Calculated properties

With PBEsol, we obtain for Pb3HfZr2O9 in P3m1, no. 156 ((0001) plane strained biaxially by +3%) a mean atomic volume of 14.9 Å3/atom.
Calculations on HfNbZrTiO8 in I-4, no. 82 with SevenNet-l3i5 (machine-learned potential) yield a mean atomic volume of 11.3 Å3/atom.
With PBE, we obtain for rock salt titanium monoboride a mean atomic volume of 11.6 Å3/atom. In the lab, TiB (Pnma) shows a volume of 10.67 Å³/atom (diffraction).
Calculations on Cd3S2Se in P3m1, no. 156 with MACE-MPA-0 (machine-learned potential) yield a mean atomic volume of 27.6 Å3/atom.
With PBEsol, we obtain for ordered Mg0.5Cd0.25Zn0.25Te in P3m1, no. 156 a mean atomic volume of 32.2 Å3/atom.
With MACE-MPA-0+D3(BJ) (machine-learned potential), we obtain for InGaAl2Se6 in R3 a mean atomic volume of 21.6 Å3/atom.
With LDA, we obtain for LaAlSi in I41md, no. 109 ((001) plane strained biaxially by +1.2%) a mean atomic volume of 22.2 Å3/atom.
Calculations on NbSn3S4Se4 in Pm, no. 6 with LDA yield a mean atomic volume of 23.6 Å3/atom.
Calculations on Mn2Co4TlGa in R-3m, no. 166 with PET-OMat-S (machine-learned potential) yield a mean atomic volume of 12.7 Å3/atom.
With PBE+D3(BJ), we obtain for TiMoS2Se2 in P3m1 a mean atomic volume of 19.0 Å3/atom.
Calculations on Ruddlesden–Popper Sr3Ti2O7 in I4/mmm, no. 139 with PBE yield a mean atomic volume of 13.2 Å3/atom. Measurements on it find a volume of 12.92 Å³/atom (diffraction).
With MACE-MPA-0 (machine-learned potential), we obtain for ordered Ge0.5Si2.5N4 in Pm, no. 6 (uniaxially strained by -1.2% along [001]) a mean atomic volume of 10.8 Å3/atom.
With MACE-MPA-0 (machine-learned potential), we obtain for Cu2FeSnS4 (CFTS) in Fmm2, no. 42 (uniaxially strained by +0.5% along [100]) a mean atomic volume of 20.2 Å3/atom. Experimentally, unstrained Cu2FeSnS4 (P-42m) has a volume of 19.84 Å³/atom (diffraction).
With revPBE, we obtain for bct tin in I4/mmm, no. 139 a mean atomic volume of 28.8 Å3/atom. In experiments on it, the volume is 29.51 Å³/atom (diffraction).
Calculations on CePbGa2O6 in R32, no. 155 with SevenNet-0 (machine-learned potential) yield a mean atomic volume of 12.1 Å3/atom.
Calculations on Ta2NbCo3Ge3 in Ima2, no. 46 with PBE yield a mean atomic volume of 14.3 Å3/atom.
With PBEsol, we obtain for CuAu-ordered GaAlN2 in P-4m2 a mean atomic volume of 10.9 Å3/atom.
With PBEsol, we obtain for Li4WO4 in I4/m, no. 87 a mean atomic volume of 10.1 Å3/atom.
Calculations on Ga5AlN6 in P3m1, no. 156 ((0001) plane strained biaxially by -1%) with GFN1-xTB (tight binding) yield a mean atomic volume of 12.7 Å3/atom.
Calculations on bcc aluminum with r2SCAN yield a mean atomic volume of 16.1 Å3/atom. Experimentally, Al (Fm-3m) has a volume of 16.60 Å³/atom (diffraction).
Calculations on Co4Al3Fe in Im-3m, no. 229 with EAM (force field) yield a mean atomic volume of 12.5 Å3/atom.
With Stillinger-Weber (force field), we obtain for ordered CdS0.5Se0.5 in P-4m2, no. 115 ((001) plane strained biaxially by -3%) a mean atomic volume of 25.3 Å3/atom.
Calculations on In7P3Sb4 in Imm2, no. 44 (uniaxially strained by +1% along [100]) with MACE-MPA-0 (machine-learned potential) yield a mean atomic volume of 31.8 Å3/atom.
Calculations on MgZn2O3 in P3m1, no. 156 ((10-10) plane strained biaxially by -3%) with MACE-MPA-0+D3(BJ) (machine-learned potential) yield a mean atomic volume of 11.7 Å3/atom.